First-principles data

HSE06 hybrid DFT run on In3AlPSb3 in No. 160, on the lattice of Ga3AlPSb3 (remark: doubtful) finished: theoretical direct band gap = 0.249 eV
evGW0@r²SCAN run on Au2ZnSiSe4 in No. 82 finished: theoretical direct band gap = 0.719 eV
r²SCAN+SOC run on BaSr2CaTe4 in No. 10, +1% biaxial strain in the (100) plane finished: theoretical direct band gap = 1.780 eV
r²SCAN+D3(BJ)-ATM+SOC run on InAl4P4Sb in R3m, +3% uniaxial strain along [11-20], other dimensions held finished: theoretical direct band gap = 0.840 eV
HSE06@PBE run on Cs2AgBiBr6 double perovskite, at 4 GPa finished: theoretical direct band gap = 3.232 eV [measured: Cs2AgBiBr6 (Fm-3m): smallest direct gap = 2.5 eV (film, optical absorption)]
PBEsol+D3 run on InAlAsSb in No. 25, +1.2% uniaxial strain along [010] (remark: doubtful: the gap is so narrow that the bands may be crossed or inverted) finished: theoretical direct band gap = 0.053 eV
DFT-LDA run on Rb5CuSb2 in No. 166, on the lattice of K5CuSb2 finished: theoretical direct band gap = 1.082 eV
HSE06 hybrid DFT run on Zn2SnO4 in No. 74 finished: theoretical direct band gap = 1.788 eV
HSE06 hybrid DFT run on ZnO in F-43m finished: theoretical direct band gap = 2.219 eV [measured: band gap = 3.27 eV (zinc blende)]
MGGAC run on SbSeCl in P3m1 finished: theoretical direct band gap = 1.435 eV
HSE06 hybrid DFT run on FrBiF6 in No. 148 finished: theoretical direct band gap = 5.681 eV, hole eff. mass (directional harmonic avg.) = 2.187 m_0
HSE06 hybrid DFT run on KBaHgBi in F-43m finished: theoretical direct band gap = 1.321 eV
r2SCAN meta-GGA run on MgCd2Zn5S8 in No. 156, on the lattice of MgCd2Zn5Se8 finished: theoretical direct band gap = 1.754 eV
LMBJ run on InAl4As2Sb3 in No. 8 finished: theoretical direct band gap = 1.415 eV
WC run on BeZn3Se4 in No. 6 finished: theoretical direct band gap = 1.623 eV
DD-RSH-CAM run on Rb2GeSeTe in No. 11 finished: theoretical direct band gap = 2.205 eV
r2SCAN meta-GGA run on GeSi2 in No. 164, at 1.5 GPa finished: theoretical direct band gap = 1.585 eV
HSE06+D3(BJ) run on In3GaS4 in No. 160 finished: theoretical direct band gap = 1.699 eV, hole eff. mass (directional harmonic avg.) = 0.360 m_0, Voigt–Reuss–Hill shear modulus = 21.19 GPa, Hill Young's modulus EH = 53.33 GPa, second-order elastic constant C11 = 93.79 GPa, second-order elastic constant C12 = 30.01 GPa
DD-RSH-CAM run on ZnSeF in No. 5, +1.6% biaxial strain in the (001) plane finished: theoretical direct band gap = 3.990 eV
B3LYP run on GaAl2P3 in Imm2, -1% uniaxial strain along [100] finished: theoretical direct band gap = 3.212 eV
CAM-B3LYP run on CdHgZn2Se4 in No. 111 finished: theoretical direct band gap = 3.662 eV
GW (G₀W₀@HSE06) run on Rb2SnCl6 in No. 164 finished: theoretical direct band gap = 5.676 eV [measured: Rb2SnCl6 (Fm-3m): optical gap = 4.42 eV (powder, diffuse reflectance)]
WC run on chalcopyrite-type ZnGeP2, -1.5% biaxial strain in the (001) plane finished: theoretical direct band gap = 1.385 eV [measured: unstrained ZnGeP2 (chalcopyrite, I-42d): smallest direct gap = 2.37 eV (298 K)]
r²SCAN+SOC run on BaTiN2 in No. 122, at 10 GPa finished: theoretical direct band gap = 2.212 eV